crystal & space group & system & lab value & theory & result \\
\hline
Cu$_{3}$SbTe$_{4}$ & #121 & - & - & r2SCAN & bulk modulus B$_{0}$ 54 GPa \\
SrMgCr(PO$_{4}$)$_{2}$ & #2 & - & - & r2SCAN+U & mass density 3.81 g/cc; energy relative to the most stable decomposition products 30 meV atom⁻¹ \\
SrNi$_{5}$As$_{3}$ & #63 & - & band gap 0 eV (a metal, no gap) & r2SCAN & computed bandgap 0.00 eV \\
Zr6ON2 & P-31m & spin-orbit: if heavy & - & r2SCAN & minimum over directions of the phonon-limited resistivity ρ at 300 K (r2SCAN, with SOC correction if any) 123.58 micro-ohm cm; r2SCAN electrical resistivity anisotropy ratio (max/min, including any SOC correction) 1.20; phonon contribution to the electrical resistivity at 77 K (Ziman formula) 16.08 micro-ohm cm; temperature coefficient of the phonon-limited resistivity at 300 K (r2SCAN, with any spin-orbit correction) 0.400 % per K; r2SCAN Drude scattering time τ of electrons at 300 K, including any SOC correction 6.4 fs; unscreened plasma frequency (r2SCAN, spin-orbit corrected where applicable) 2.34 eV \\
Sr$_{2}$GeSe$_{2}$S$_{2}$ & #40 & - & - & r2SCAN+rVV10 & net magnetic moment μ 0.00 μ_B/atom \\
SrPbO$_{2}$ & #11 & temperature: 300 & - & HSE06+D3 & lattice part of the thermal conductivity parallel to c at 300 K (Boltzmann transport theory, HSE06 hybrid DFT) 1.64 W m-1 K-1 \\
AgIn$_{5}$Se$_{8}$ & #111 & - & - & r2SCAN+rVV10 & r2SCAN Boltzmann-transport lattice thermal conductivity κ$_{l}$ along the best-conducting direction at 300 K 2.34 W m-1 K-1 \\
ordered Mg$_{0.25}$Hg$_{0.5}$Cd$_{0.25}$Te & #82 & temperature: 300 & - & Boltzmann equation in r2SCAN & r2SCAN direction-averaged lattice thermal conductivity κ$_{L}$ at 300 K 0.712 W m-1 K-1; lattice contribution to the thermal conductivity along the least conducting axis at 300 K, calculated by solving the BTE with the r²SCAN functional 0.69 W m-1 K-1; max-to-min anisotropy ratio of the phonon thermal conductivity at 300 K from r²SCAN BTE calculations 1.10; mean relative phonon linewidth at 300 K (BTE, r2SCAN) 5.98 %; wave-like tunneling fraction of the lattice thermal conductivity at 300 K from the Boltzmann transport equation with r2SCAN 11.56 % \\
K$_{3}$TiS$_{3}$ & #12 & - & - & r2SCAN+rVV10 & net magnetic moment μ 0.00 μ_B/atom \\
Ba$_{2}$Ag$_{2}$Sn & #15 & - & - & G0W0@r2SCAN & hot-electron lifetime at 2 eV (G0W0) 5.1 fs; electron inelastic mean free path λ at 2 eV in the G0W0 approximation 1.6 nm; electron inelastic mean free path λ at 5 eV in the G0W0 approximation 0.54 nm; hot-hole lifetime at 2 eV (G0W0) 5.0 fs; inelastic mean free path (IMFP) of 2 eV holes from G₀W₀ 1.8 nm \\
LYB(0 1 0) slab & #14 & - & - & r2SCAN & surface energy σ 0.68 J m-2 \\
ScPd$_{2}$In$_{4}$ & #123 & element: Pd, at: M & - & r2SCAN, harmonic & RMS displacement of Pd along one axis at 0 K (r2SCAN) 0.0437 Å; RMS displacement of Pd along one axis at 298 K (r2SCAN) 0.112 Å \\